chalcopyrite CuAlS2 in I-42d by PET-MAD-S 1.6 (machine-learned potential) → mean atomic volume 18.4 Å³ per atom; vs experimental value: volume 18.57 Å³/atom (diffraction)
VCo in Pm-3m by PET-OMat-S (machine-learned potential) → formation energy -0.09 eV per atom